First-principles data

Formula, Space group, Case, Theory, Result, measured
β-VAg3O4, -, -, r²SCAN, volume 15.2 Å3/atom, "VAg3O4 (C2/c): volume = 14.55 Å³/atom (153 K, diffraction)"
Cd2SiO4, R-3, -, r²SCAN0, magnetic moment per atom 0.00 μB/atom, -
ordered Ge0.5Si3.5As3, "C2/m, no. 12", -, r²SCAN, E_form -0.08 eV per atom, -
Fe3Pt, Pm-3n, (111) surface, r²SCAN, WF 4.26 eV, -
Nb3LaO6, "P-62m, no. 189", temperature: 300, "Boltzmann equation in PET-MAD, on a structure that the potential relaxed and DFT didn't", "coherence fraction κC/κL at room temperature (MLIP, BTE) 0.70 %; proportion of heat-carrying phonon scattering due to 4-phonon interactions at room temperature (Peierls-Boltzmann equation, machine-learning force field) 2.8 %; κ-weighted median phonon MFP (MLIP, BTE, 300 K) 42.0 nm; κL along a at room temperature (MLIP, BTE) 31.37 W m⁻¹ K⁻¹; κL along b at room temperature (BTE, MLIP) 31.37 W m⁻¹ K⁻¹; κL along c at room temperature (MLIP-BTE) 11.58 W m⁻¹ K⁻¹", -
Pt2BaS3, "P4_12_12, no. 92", -, r²SCAN, E_form -1.17 eV per atom, -
Pb8InRbCs4, "R-3m, no. 166", -, r²SCAN+rVV10, E_form -0.32 eV per atom, -
FeB-type HfB, Pnma, -, r²SCAN, volume 12.9 Å3/atom, -
YTlS2, "R-3m, no. 166", -, r²SCAN, electronic part of the relative permittivity at the r²SCAN level 6.59, -
CrAlP2O2N4, "Cm, no. 8", (100) facet, r²SCAN, E_surf 0.95 J m-2, -
Ni3Ge, "I4/mmm, no. 139", -, r²SCAN, volume 11.0 Å3/atom, -
TaTlS3, "Pnma, no. 62", -, r²SCAN+rVV10, magnetic moment per atom 0.00 μB/atom, -
TeSe, "P1, no. 1", -, r²SCAN, "r2SCAN electron-phonon coupling constant λ at a doping of 0.1 holes per atom 0.60; Allen–Dynes log-average phonon frequency (0.1 holes/atom, r2SCAN) 6.4 meV; Tc (anisotropic, r2SCAN, 0.1 holes/atom) 1.5 K; r2SCAN superconducting transition temperature at a doping of 0.1 holes per atom 1.5 K", -
Cr2SiB2, "Cmmm, no. 65", -, r²SCAN, volume 8.8 Å3/atom, -
Mg2OS, Pmmn, -, r²SCAN, bulk modulus 100 GPa, -
Sc3S4, Cmmm, "wavelength: 1064, thickness: 10", "PBEsol, for the best-conducting or the mean polarisation", energy of the first plasmon for the polarisation of highest conductivity or averaged over polarisations 1.32 eV, -
AlGaSe3, "R3m, no. 160", -, r²SCAN+rVV10, calculated density 4.83 g/cc; energy relative to competing phases 13 meV/atom; cohesive energy (E_coh) 3.81 eV per atom, -
Be2GeS4, "P-42m, no. 111", -, Slack's formula on r²SCAN's elastic constants, Slack-model lattice thermal conductivity κL at room temperature 19.6 W m⁻¹ K⁻¹, -
MoPb2O4, "P2_1/c, no. 14", temperature: 300, Boltzmann equation in r²SCAN+U, "r2SCAN+U BTE mode-averaged phonon linewidth normalized by frequency at room temperature 2.78 %; relative contribution of phonon coherences to the lattice thermal conductivity at room temperature (BTE, r2SCAN+U) 9.17 %", -
VTiPb2O6, "Pmm2, no. 25", -, r²SCAN+DMFT at 600 K with no U on the anions, DMFT absorption onset (α = 5 μm⁻¹) in the insulating state 1.7 eV; DMFT-calculated solar absorptivity of the insulator at a film thickness of 200 nm 31 %; α(633 nm) from DMFT 2.7 per μm; DMFT-calculated reflectivity R at λ = 633 nm 18 %, -
LaPtSb, F-43m, temperature: 300, Boltzmann equation in r²SCAN, mean fractional phonon linewidth at room temperature from r²SCAN Boltzmann transport calculations 12.47 %, -
scheelite-type OsRbO4, -, -, r²SCAN, E_form -1.40 eV per atom, -
SnTiS4, "P2/m, no. 10", -, rev-vdW-DF2, volume 21.1 Å3/atom, -
Ba3RbO2, "Cmcm, no. 63", (130) facet, r²SCAN, WF 2.26 eV, -
CsBa5Ta4Nb2O18, Pmmm, -, GGA-PBEsol, volume 13.5 Å3/atom, -
Sc2AsTe, P63/mmc, -, r²SCAN+rVV10, intraband plasma frequency for a-axis polarisation 3.96 eV; plasma energy along the b direction 3.96 eV; plasma energy along the c direction 1.12 eV; largest plasma energy ħω_p along any direction 3.96 eV, -
WHg2O5, "P1, no. 1", (10-1) facet, r²SCAN, E_surf 0.23 J m-2, -
GeTe2Se2S6O18F6, "P-1, no. 2", -, derived from the Bethe-Salpeter equation (on r²SCAN's bands) and from G0W0 with the Bethe-Salpeter equation (from r²SCAN), singlet–triplet splitting relative to the singlet energy 73 %, -
RuNiSi4, "P4/mmm, no. 123", -, r²SCAN, √⟨v_F²⟩ 6.50 10⁵ m/s; intraband plasma frequency for a-axis polarisation 5.54 eV; plasma energy along the b direction 5.54 eV; plasma energy along the c direction 4.73 eV, -
Al5Zr2Si, "P2_1/m, no. 11", (012) facet, r²SCAN, E_surf 1.60 J m-2, -
LiCd3, Pm-3m, (221) surface, r²SCAN, E_surf 0.60 J m-2, -
VKCl6, "I-4, no. 82", -, r²SCAN+rVV10, bulk modulus 13 GPa, -